Calculations on the Mo-Ag compound MoAg₆ [Fm-3m, #225] (uniaxial strain ∥ [111]: -1%) with PBEsol yield a density of states within about 0.2 eV of the Fermi level of 0.501 states/eV per atom, a spin polarisation near the Fermi level of -5.73 %, a largest spin moment on one atom of 2.314 μB, an energy relative to the unstrained cell of 0.431 meV/atom and a uniaxial stress, positive in tension of -0.739 GPa.
Calculations on iron titanium sulfide (FeTi₂S₄) [C2/m, #12] ((001) plane strained biaxially by +3%) with LDA (remark: doubtful: the average over energy may be far from the value at the Fermi level itself, and can even change the other way) yield a density of states within about 0.2 eV of the Fermi level of 0.543 states/eV per atom.
As measured, unstrained MnP (Pnma) has an ordered moment of 1.29 μB (for Mn, roughly, in the ferromagnetic phase). With PBE, we obtain for orthorhombic MnP (uniaxial strain ∥ [010]: -1.5%) a density of states within about 0.2 eV of the Fermi level of 0.558 states/eV per atom, a spin polarisation near the Fermi level of -44.93 %, a largest spin moment on one atom of 1.442 μB, an energy relative to the unstrained cell of 1.622 meV/atom and a uniaxial stress, positive in tension of -2.515 GPa.
Calculations on Zn₂PF [R-3m, #166] with r2SCAN yield a density of states within about 0.2 eV of the Fermi level of 0.153 states/eV per atom and a mean Fermi velocity of 5.047 10⁵ m/s.
Calculations on the Lu-Tl compound LuTl₃ [Pm-3m, #221] with rSCAN (remark: doubtful) yield a density of states within about 0.2 eV of the Fermi level of 0.433 states/eV per atom.
With PBE, we obtain for palladium platinum germanide (PdPt₃Ge₄) [Pm, #6] a density of states within about 0.2 eV of the Fermi level of 0.271 states/eV per atom.
With r2SCAN, we obtain for AlV₂C MAX phase [P6₃/mmc, #194] ((0001) plane strained biaxially by -2%) a density of states within about 0.2 eV of the Fermi level of 0.496 states/eV per atom, an energy relative to the unstrained cell of 11.64 meV/atom and a mean in-plane stress, positive in tension of -8.338 GPa.
With PBE, we obtain for In [I4₁/amd, #141] a density of states within about 0.2 eV of the Fermi level of 0.568 states/eV per atom and a mean Fermi velocity of 12.43 10⁵ m/s.
Measurements on RuTi (CsCl type, Pm-3m) at ambient pressure find a melting point of 2130 °C (congruent, assessed from thermal analysis). With PBEsol, we obtain for B2 RuTi (1.5 GPa) a density of states within about 0.2 eV of the Fermi level of 0.254 states/eV per atom, a mean Fermi velocity of 7.413 10⁵ m/s and a melting point of 2556 K.
With PBEsol, we obtain for EuSrVO4 [I4mm] (remark: doubtful) a density of states within about 0.2 eV of the Fermi level of 0.778 states/eV per atom and a spin polarisation near the Fermi level of 91.33 %.
With PW91, we obtain for a freestanding sheet of molybdenum rhenium selenide (MoReSe₄) (ε_biax = -1.5% in plane) a density of states within about 0.2 eV of the Fermi level of 0.392 states/eV per atom.
With RPBE, we obtain for LaB₂C₂ [P4/mbm, #127] a density of states within about 0.2 eV of the Fermi level of 0.192 states/eV per atom.
With r2SCAN, we obtain for tin silicide (SnSi₂) [P-3m1, #164] a density of states within about 0.2 eV of the Fermi level of 0.215 states/eV per atom.
Calculations on IrPd2Au3 [C2/m] with BLYP yield a density of states within about 0.2 eV of the Fermi level of 1.001 states/eV per atom.
With rev-vdW-DF2, we obtain for SnCd4SeTe4 [R3m] a density of states within about 0.2 eV of the Fermi level of 0.228 states/eV per atom.
When Fe3Pt (Pm-3m) is measured, the ordered moment is 2.7 μB (Cu3Au type, for Fe, 4.2 K, atomically ordered). Calculations on L12 Fe3Pt [Pm-3m] with PBEsol yield a density of states within about 0.2 eV of the Fermi level of 1.158 states/eV per atom, a mean Fermi velocity of 3.181 10⁵ m/s, a spin polarisation near the Fermi level of -36.58 %, a largest spin moment on one atom of 2.576 μB, a Drude plasma energy (mean over directions) of 6.181 eV and a resistivity times mean free path, ρλ (mean over directions) of 6.216 10⁻¹⁶ Ω m².
With RPBE, we obtain for the Ti-Ru-Al compound TiRu₂Al [Fm-3m, #225] (at the lattice parameters of TiNi₂Al) a density of states within about 0.2 eV of the Fermi level of 0.855 states/eV per atom, a mean Fermi velocity of 3.462 10⁵ m/s, a shear modulus (Hill average) of 120.5 GPa, a Young's modulus (Hill average) of 317.6 GPa, an elastic constant C11 of 441.0 GPa and an elastic constant C12 of 214.0 GPa.
Calculations on Si2CGe [Pmm2] (+6.75% shear strain between [100] and [001]) with PBEsol yield a density of states within about 0.2 eV of the Fermi level of 0.160 states/eV per atom, a mean Fermi velocity of 4.953 10⁵ m/s, an energy relative to the unstrained cell of 18.82 meV/atom and a shear stress of 5.797 GPa.
With SCAN, we obtain for manganese cobalt silver germanide (MnCoAgGe) [F-43m, #216] a density of states within about 0.2 eV of the Fermi level of 0.397 states/eV per atom, a mean Fermi velocity of 5.384 10⁵ m/s, a spin polarisation near the Fermi level of -33.91 % and a largest spin moment on one atom of 3.866 μB.
With r2SCAN, we obtain for Cd₃BN₃ [P4/mmm, #123] a density of states within about 0.2 eV of the Fermi level of 0.076 states/eV per atom.
Calculations on Na₃SbAs₂Cl₂ [Fmm2, #42] (1.5 GPa) with r2SCAN yield a density of states within about 0.2 eV of the Fermi level of 0.322 states/eV per atom.
With PBE, we obtain for tungsten nitride (WN) [P6₃mc, #186] ((0001) plane strained biaxially by -2.4%) a density of states within about 0.2 eV of the Fermi level of 0.639 states/eV per atom, a mean Fermi velocity of 4.146 10⁵ m/s, an energy relative to the unstrained cell of 20.44 meV/atom and a mean in-plane stress, positive in tension of -11.93 GPa.
Calculations on titanium iridium palladium silicide (TiIrPd₂Si₄) [Pm, #6] ((001) plane strained biaxially by +1%) with PBE yield a density of states within about 0.2 eV of the Fermi level of 0.289 states/eV per atom.
Calculations on AlB2-type HfB₂ [P6/mmm, #191] with PBE yield a density of states within about 0.2 eV of the Fermi level of 0.102 states/eV per atom, a Drude plasma energy (mean over directions) of 4.691 eV, a Drude plasma energy (in the basal plane) of 4.773 eV, a Drude plasma energy (along c) of 4.524 eV, a resistivity times mean free path, ρλ (mean over directions) of 21.86 10⁻¹⁶ Ω m² and a resistivity times mean free path, ρλ (in the basal plane) of 21.16 10⁻¹⁶ Ω m².
Calculations on MoReS₂Se₂ [P3m1, #156] with optB88-vdW yield a density of states within about 0.2 eV of the Fermi level of 0.487 states/eV per atom.
Calculations on titanium tantalum carbide (TiTaC₂) [R-3m, #166] with PBEsol yield a density of states within about 0.2 eV of the Fermi level of 0.294 states/eV per atom and a mean Fermi velocity of 6.832 10⁵ m/s.
With rSCAN, we obtain for TiHfSSe₃ [P3m1, #156] (3 GPa) (remark: doubtful) a density of states within about 0.2 eV of the Fermi level of 0.131 states/eV per atom.
Calculations on the Sc-Al compound ScAl₂ [Fd-3m, #227] (at the lattice parameters of ScCo₂) with vdW-DF-C09 yield a density of states within about 0.2 eV of the Fermi level of 0.578 states/eV per atom.
Calculations on zirconium titanium nitride (ZrTi₄N₅) [C2/m, #12] (uniaxial strain ∥ [010]: -1%) with PBEsol yield a density of states within about 0.2 eV of the Fermi level of 0.399 states/eV per atom, an energy relative to the unstrained cell of 1.337 meV/atom and a uniaxial stress, positive in tension of -4.389 GPa.
In the lab, unstrained NaMnP (P4/nmm) shows an ordered moment of 3.63 μB (for Mn, at 15 K, by neutron diffraction). With PBEsol, we obtain for NaMnP [P4/nmm] (-1.5% biaxial strain in the (100) plane, other dimensions held) a density of states within about 0.2 eV of the Fermi level of 0.492 states/eV per atom, a spin polarisation near the Fermi level of -30.44 %, a largest spin moment on one atom of 1.287 μB, an energy relative to the unstrained cell of 2.314 meV/atom and a mean in-plane stress, positive in tension of -1.721 GPa.
Calculations on SiGe [P63/mmc] with r2SCAN yield a density of states within about 0.2 eV of the Fermi level of 0.336 states/eV per atom, a mean Fermi velocity of 11.83 10⁵ m/s and an energy relative to the P3m1 structure of 446.5 meV/atom.
Calculations on strontium copper zinc germanide (SrCuZnGe₂) [I-4m2, #119] ((001) plane strained biaxially by +0.75%) with r²SCAN+rVV10 yield a density of states within about 0.2 eV of the Fermi level of 0.220 states/eV per atom.